Calculations on Cd2Ge3O8 (C2/m) with HSE06 yield a calculated bandgap energy of 3.60 eV.
With HSE06, we obtain for Li₄MoO₅ (P-1) a calculated bandgap energy of 4.20 eV.
With HSE06, we obtain for Rb₄Sr₃UO₈ (R-3m) a calculated bandgap energy of 2.67 eV.
With HSE06, we obtain for ScAsTe (P4/nmm) a calculated bandgap energy of 0.00 eV.
With r2SCAN+rVV10, we obtain for K3La2CeSe6 (C2/m) a calculated bandgap energy of 1.04 eV.
Calculations on Cd₂PdCl₈ (C2/m) with HSE06 yield a calculated bandgap energy of 2.25 eV.
Calculations on KTlAsSe₃ (Pmmn) with r2SCAN+rVV10 yield a calculated bandgap energy of 0.00 eV.
Calculations on K₃Ca₂MoO₆ (C2/m) with HSE06 yield a calculated bandgap energy of 2.02 eV.
With r2SCAN, we obtain for Ni₅InAl₄ (P4/mmm) a calculated bandgap energy of 0.00 eV.
With HSE06, we obtain for Ca₅Co₂N₆ (C2/c) a calculated bandgap energy of 1.66 eV.
Calculations on Cs₂Ca(SeO₃)₂ (R-3m) with HSE06 yield a calculated bandgap energy of 5.87 eV.
Calculations on Mg₄Ag₂In (R-3m) with r2SCAN yield a calculated bandgap energy of 0.00 eV.
With HSE06, we obtain for Cu₂HgI₄ (P-42m) a calculated bandgap energy of 1.43 eV. When Cu2HgI4 (I-42m) is measured, the band gap is 1.96 eV (film, optical measurement).
Calculations on C₃₀H₁₈N₄O₆ (P1) with HSE06 yield a calculated bandgap energy of 2.64 eV.
With HSE06, we obtain for NaCa₂HgF₈ (Pmmm) a calculated bandgap energy of 1.26 eV.
With r2SCAN, we obtain for Ba₄Y₂Cu₅PdO₁₄ (Fmmm) a calculated bandgap energy of 0.00 eV.